Computed values

With AM05, we obtain for C14 ZrAl2 [P63/mmc] a V/N of 17.3 Å^3/atom.

Calculations on strontium magnesium fluoride (SrMgF₄) [No. 4] with HSEsol yield a V/N of 12.9 Å^3/atom. As measured, it has a volume of 13.20 Å³/atom (150 K, diffraction).

With DFT-PBEsol, we obtain for NaCl-type praseodymium arsenide a V/N of 27.0 Å^3/atom. When PrAs (Fm-3m) is measured, the volume is 26.96 Å³/atom (diffraction).

Calculations on Pt₂Al₃ intermetallic [No. 164] with revPBE+D3 yield a V/N of 15.5 Å^3/atom.

Calculations on LiYbW2O8 [P2/c] with revPBE yield a V/N of 12.9 Å^3/atom. When it is measured, the volume is 11.82 Å³/atom (diffraction).

Calculations on rock-salt potassium chloride [No. 225] with vdW-DF2 yield a V/N of 31.9 Å^3/atom. As measured, it has a volume of 30.94 Å³/atom (diffraction).

With AM05, we obtain for kesterite-type copper zinc germanium sulfide a V/N of 18.3 Å^3/atom.

With RPBE, we obtain for tungsten oxide (W₁₀O₂₉) [No. 10] a V/N of 14.5 Å^3/atom. Experimentally, W10O29 (P2/m) has a volume of 13.67 Å³/atom (diffraction).

Calculations on full-Heusler Ni₂HfSn with DFT (r2SCAN) yield a V/N of 15.1 Å^3/atom. In the lab, Ni2HfSn (Fm-3m) shows a volume of 15.19 Å³/atom (diffraction).

Calculations on Bi₇O₅F₁₁ [No. 5] with PBE0 (remark: it relaxed far from the starting structure) yield a V/N of 15.2 Å^3/atom. In the lab, it shows a volume of 14.85 Å³/atom (293 K, diffraction).

Calculations on rock-salt barium telluride with MS2 yield a V/N of 43.5 Å^3/atom. In experiments on BaTe (Fm-3m), the volume is 42.62 Å³/atom (diffraction).

With OFR2, we obtain for lillianite Pb₃Bi₂S₆ a V/N of 25.5 Å^3/atom. In the lab, it shows a volume of 25.89 Å³/atom (diffraction).

Calculations on PrB6 [Pm-3m] with hybrid DFT (HSE06) yield a V/N of 10.1 Å^3/atom. Experimentally, it has a volume of 10.00 Å³/atom (diffraction).

With revTPSS, we obtain for Zr₂InC MAX phase a V/N of 18.1 Å^3/atom.

Calculations on dhcp La [P63/mmc] with DFT (r2SCAN) yield a V/N of 37.3 Å^3/atom. As measured, it has a volume of 37.42 Å³/atom (diffraction).

Calculations on 2H-molybdenum diselenide with BLYP (remark: it relaxed far from the starting structure) yield a V/N of 40.1 Å^3/atom.

With BLYP, we obtain for nickel carbonate (NiCO₃) [No. 167] a V/N of 9.6 Å^3/atom. When NiCO3 (R-3c) is measured, the volume is 9.05 Å³/atom (diffraction).

With r2SCAN+D4, we obtain for zinc-blende aluminum phosphide a V/N of 20.4 Å^3/atom.

Calculations on Ce₃Al intermetallic [No. 194] with hybrid DFT (HSE06) yield a V/N of 30.2 Å^3/atom. Measurements on Ce3Al (P63/mmc) find a volume of 29.27 Å³/atom (diffraction).

With HSE06+D3, we obtain for NaB15 [Imma] a V/N of 7.6 Å^3/atom. As measured, NaB15 (Imma) has a volume of 7.92 Å³/atom (diffraction).

With vdW-DF-cx, we obtain for Eu₂ZnGe₂OS₆ [No. 113] a V/N of 21.8 Å^3/atom.

Calculations on cesium nitrate-II with vdW-DF2 yield a V/N of 18.5 Å^3/atom. In experiments on it, the volume is 17.70 Å³/atom (diffraction).

Calculations on uranium trisilicide (USi₃) [No. 221] with optB86b-vdW yield a V/N of 16.3 Å^3/atom. In the lab, it shows a volume of 16.36 Å³/atom (diffraction).

With revPBE+D3, we obtain for tetragonal erbium phosphate a V/N of 11.8 Å^3/atom. In the lab, it shows a volume of 11.73 Å³/atom (diffraction).